{"compound": "intermetallic Zr5Al3", "space_group": "#140", "system": "[001] axis strained by -2.25%, remaining dimensions unchanged", "method": "BEEF-vdW", "remark": "doubtful: the average over energy may be far from the value at the Fermi level itself, and can even change the other way", "density of states N(E) averaged over approximately EF ± 0.4 eV [states/eV per atom]": 1.104}
{"compound": "tungsten vanadium carbide (WV4C5)", "space_group": "#156", "method": "PET-MAD-S 1.6 (machine-learned potential)", "volume per atom [Å³/atom]": 10.5}
{"compound": "CuO2TeTl5", "space_group": "#123", "method": "r²SCAN+rVV10", "remark": "doubtful: it includes the strain energy of another functional's geometry", "E_form [eV per atom]": -0.39}
{"compound": "NiAuSn8", "space_group": "C222", "system": "-3% biaxial strain in the (001) plane, other dimensions held", "method": "r2SCAN", "remark": "doubtful", "strain-induced change in total energy [meV per atom]": 23.97}
{"compound": "tin selenide (SnSe2)", "space_group": "#205", "method": "rev-vdW-DF2", "ΔE relative to P21/c [meV per atom]": 110.7}
{"compound": "O4SiTi", "space_group": "#47", "system": "under biaxial strain of -2% in the (001) plane", "method": "HSE06", "calculated energy gap [eV]": 2.91}
{"compound": "tetragonal BMo2", "method": "r2SCAN", "lattice parameter a [Å]": 5.538, "c [Å]": 4.751, "density [g/cm3]": 9.242, "average nearest-neighbor distance [Å]": 2.375, "observed": "a = 5.543, c = 4.735 Å (experimental value quoted from Kiessling), density 9.26 g/cm³ (tetragonal)"}
{"compound": "CdGeK2SSe3", "space_group": "#35", "method": "PBEsol", "volume per atom [Å³/atom]": 26.2}
{"compound": "tantalum ruthenium silver oxide (TaRuAgO6)", "space_group": "#149", "method": "r2SCAN", "volume per atom [Å³/atom]": 12.2}
{"compound": "nickel platinum selenide (NiPt3Se4)", "space_group": "#69", "method": "PBEsol", "volume per atom [Å³/atom]": 20.5}
{"compound": "CuScGaTe4", "space_group": "P222", "method": "r2SCAN", "density of states N(E) averaged over approximately EF ± 0.2 eV [states/eV per atom]": 0.629}
{"compound": "Hg2SSe2Zn", "space_group": "#156", "system": "at 3 gigapascals", "method": "HSE06", "density of states N(E) averaged over approximately EF ± 0.2 eV [states/eV per atom]": 0.288}
{"compound": "AgCs5O2Te", "space_group": "#123", "method": "GAM", "remark": "doubtful", "hole effective mass (harmonic mean over directions) [m0]": 1.875}
{"compound": "intermetallic IrNi5", "space_group": "#189", "method": "AM05+SOC", "density of states N(E) averaged over approximately EF ± 0.2 eV [states/eV per atom]": 1.625, "maximum spin magnetic moment on a single atom [μ_B]": 0.676, "largest magnitude of the atomic orbital moment μL [μ_B]": 0.062}
{"compound": "iron silicide (Fe3Si2)", "space_group": "#166", "method": "AM05+SOC", "net magnetic moment μ [μ_B/atom]": 0.92}
{"compound": "Ca2Cl2OS", "space_group": "#5", "method": "rSCAN", "calculated Eg^dir [eV]": 3.245}
{"compound": "AlB4N5", "space_group": "#44", "method": "PBEsol", "remark": "doubtful", "conduction-band effective mass [m0]": 0.40}
{"compound": "Cu6SnMoS8", "space_group": "F-43m", "system": "at 6 GPa", "method": "HSE06", "calculated Eg^dir [eV]": 1.992, "hole effective mass (harmonic mean over directions) [m0]": 0.539}
{"compound": "Ba2Na2O2S4U", "space_group": "#2", "system": "+2.4% uniaxial strain parallel to [001]", "method": "PBEsol", "remark": "doubtful", "conduction-band effective mass [m0]": 6.31}
{"compound": "Nb3Ru4Al", "space_group": "R-3m", "method": "PET-MAD-S 1.6 (machine-learned potential)", "E_form [eV per atom]": -0.48}
{"compound": "Cd4MnS4Se", "space_group": "#82", "system": "ferromagnetic (110) sheets with alternating magnetization", "method": "N12", "maximum spin magnetic moment on a single atom [μ_B]": 4.184}
{"compound": "intermetallic AgCo3Al4", "space_group": "#123", "method": "r2SCAN", "bulk modulus B [GPa]": 158}
{"compound": "YAgSe2", "space_group": "P-421m", "method": "r2SCAN", "bulk modulus B [GPa]": 59}
{"compound": "GeNa2Sn3Te6", "space_group": "#12", "method": "r2SCAN", "density [g/cm3]": 5.706, "average nearest-neighbor distance [Å]": 3.056, "lattice parameter a [Å]": 19.24, "lattice constant b [Å]": 4.317, "c [Å]": 8.966, "conventional unit cell angle β [degrees]": 104.2}